Benchmark for Ni3Sb4O6F6 (I-43m)

### Density
| source | value | notes |
|---|---|---|
| DFT-PBE | 5.3 g/cm³ | calculated |
| DFT-r2SCAN | 5.48 g/cm³ | calculated |
| r²SCAN+U | 5.45 g/cm³ | calculated |
| measured | 5.501 g/cm³ | cubic, X-ray density |

### Lattice constant a
| source | value | notes |
|---|---|---|
| PBE+U | 8.196 Å | calculated |
| measured | 8.078 Å | - |

### Volume
| source | value | notes |
|---|---|---|
| PBE+U | 14.49 Å³/atom | calculated |
| DFT-PBE | 14.4 Å³/atom | calculated |
| DFT-r2SCAN | 13.92 Å³/atom | calculated |
| r²SCAN+U | 14.01 Å³/atom | calculated |
| measured | 13.87 Å³/atom | 293 K, diffraction |